First-principles data

We ran r²SCAN0 on RhSi (P21/c) and found that its unit-cell edge length a is 4.544 Å, its length of lattice vector b is 4.528 Å, its unit-cell edge length c is 5.499 Å and its lattice parameter β is 115.58 °. When RhSi (P21/c) is measured, a = 4.589, b = 4.573, c = 5.524 Å (powder, on the paper's own axes).

When HoMnO3 (P63cm) is calculated with r²SCAN, the unit-cell edge length a is 6.086 Å and the unit-cell edge length c is 11.415 Å. When it is measured, a = 6.14, c = 11.415 Å (polycrystal, X-ray diffraction).

When rock-salt CaTe (Fm-3m) is calculated with HSEsol, the calculated E_gap is 2.18 eV. Experimentally, it has an optical gap of 4.1 eV.

When NiWO4 (P2/c) is calculated with r²SCAN+rVV10, the energy of cohesion is 6.15 eV/atom.

When Fe2(SeO3)3 (P63/m) is calculated with optB88-vdW, the calculated smallest direct band-gap energy E_g,dir is 1.11 eV.

We ran G0W0 from HSE06 on Cs₂HgSn₃S₈ (P2₁2₁2₁) (structure relaxed with r2SCAN+rVV10) and found that its calculated E_gap is 3.30 eV. Measurements on it find a band gap of 2.72 eV (orthorhombic).

We ran vdW-DF2 on L12 Cu₃Au (Pm3̄m) and found that its cell volume per atom is 15.1 Å3/atom. Measurements on Cu3Au (Pm-3m) find a volume of 13.08 Å³/atom (diffraction).

We ran HLE17 on HoN (Fm-3m) (on the r2SCAN structure) (remark: 4f levels left out) and found that its calculated smallest direct band-gap energy E_g,dir is 0.98 eV. Experiment gives HoN (Fm-3m) a smallest direct gap of 1.48 eV (film, optical spectroscopy).

We ran HSE on CoP₂ (P2₁/c) and found that its cell volume per atom is 12.7 Å3/atom.

We ran revPBE+D3 on Mn4Nb2O9 (P-3c1) (remark: D3 may have made this false) and found that its ΔH_f is -2.03 eV/atom.

When cubic ZnS is calculated with GGA-PBE, the zone-center TO phonon frequency is 260 cm^-1. Experiment gives ZnS (F-43m) a zone-centre TO phonon of 282 cm⁻¹ (zincblende).

When paraelectric SbSI is calculated with optB86b-vdW, the unit-cell edge length a is 8.527 Å, the length of lattice vector b is 4.081 Å and the unit-cell edge length c is 10.258 Å. When it is measured, a = 8.52, b = 4.1, c = 10.13 Å (diffraction, on the paper's own axes).

When NdB₄ (P4/mbm) is calculated with vdW-DF-cx, the cell volume per atom is 10.7 Å3/atom. Experiment gives NdB4 (P4/mbm) a volume of 10.56 Å³/atom (diffraction).

We ran vdW-DF-cx on triclinic CuWO₄ and found that its unit-cell edge length a is 4.682 Å, its length of lattice vector b is 4.882 Å, its unit-cell edge length c is 5.871 Å, its angle between the b and c axes is 87.70 °, its lattice parameter β is 82.89 ° and its γ is 87.36 °. Experiment gives it a = 4.71, b = 5.845, c = 4.888 Å (on the paper's own axes).

We ran PBE0 on gadolinium orthoferrite (GdFeO₃) and found that its isotropic modulus of rigidity is 89.7 GPa, its E (polycrystalline average) is 233 GPa, its isotropic transverse contraction ratio is 0.299, its C11 is 300 GPa, its C12 is 143 GPa and its C13 is 143 GPa.

When Li₂GeO₃ (Cmc2₁) is calculated with r²SCAN, the NAC-corrected ω_max at Γ is 903 cm^-1.

When ScSI (Pmmn) (structure relaxed with r2SCAN+rVV10) is calculated with r²SCANh, the calculated E_gap is 2.61 eV.

We ran GGA-PBEsol on geversite (PtSb₂) and found that its unit-cell edge length a is 6.462 Å. When PtSb2 (Pa-3) is measured, a = 6.43 Å (powder X-ray diffraction with silicon standard).

When FeGe₂ (I4/mcm) is calculated with vdW-DF3-opt2 (remark: in its own antiferromagnetic order), the magnetic moment per atom is 0.00 Bohr magnetons per atom.

We ran r²SCAN0 on AgInTe2 (I-42d) and found that its cell volume per atom is 33.7 Å3/atom. In the lab, it shows a volume of 33.02 Å³/atom (diffraction).

When CeB4 (P4/mbm) is calculated with GGA-PBEsol, the unit-cell edge length a is 7.128 Å and the unit-cell edge length c is 4.042 Å. Experimentally, it has a = 7.202, c = 4.093 Å (tetragonal).

We ran LAK on perovskite GdScO₃ and found that its unit-cell edge length a is 5.796 Å, its length of lattice vector b is 8.009 Å and its unit-cell edge length c is 5.526 Å. In the lab, it shows a = 5.745, b = 7.931, c = 5.481 Å (orthorhombic perovskite, Pnma setting, powder X-ray diffraction, on the paper's own axes).

We ran HSE on cubic ZrW₂O₈ (P2₁3) (r2SCAN-optimized structure) and found that its calculated E_gap is 5.20 eV. Measurements on it find a band gap of 4.0 eV (powder).

We ran revPBE+D3 on Co3Al2Si3O12 (Ia-3d) (remark: D3 may have made this false) and found that its ΔH_f is -2.13 eV/atom.

We ran revPBE on NaYTe4O10 (P42/nbc) and found that its cell volume per atom is 18.5 Å3/atom. Experiment gives it a volume of 16.82 Å³/atom (298 K, diffraction).

When D022 NbAl₃ is calculated with vdW-DF-cx, the unit-cell edge length a is 3.835 Å and the unit-cell edge length c is 8.591 Å. When it is measured, a = 3.845, c = 8.601 Å (diffraction).

We ran GGA-PBE on Pb₂MnO₄ (P4̄2₁c) and found that its ΔH_f is -1.38 eV/atom.

We ran PBE0 on orthorhombic CaZrO3 (Pnma) and found that its calculated smallest direct band-gap energy E_g,dir is 6.43 eV.

When Heusler Ru₂HfSn is calculated with GGA-PBE, the ΔH_f is -0.59 eV/atom.

We ran GGA-PBE on rhombohedral Bi and found that its isotropic modulus of rigidity is 12.9 GPa, its E (polycrystalline average) is 33.7 GPa, its isotropic transverse contraction ratio is 0.306, its C11 is 67.3 GPa, its C12 is 22.8 GPa and its C13 is 19.6 GPa. Experimentally, it has a shear modulus of 12.16 GPa (slowly cooled), a Young's modulus of 32 GPa (rhombohedral), a Poisson's ratio of 0.33 (α-As type), a C11 of 62.8 GPa (trigonal, single crystal, 293 K), a C12 of 24.5 GPa (4.2 K, ultrasonic pulse echo) and a C13 of 24.7 GPa (trigonal, single crystal, 298 K, adiabatic).

When cubic Cu₃N is calculated with LAK (remark: the highest polar mode's), the zone-center TO phonon frequency is 632 cm^-1.

We ran r²SCANh on delafossite CuFeO2 (R-3m) and found that its unit-cell edge length a is 3.029 Å and its unit-cell edge length c is 17.066 Å. As measured, it has a = 3.035, c = 17.166 Å (delafossite).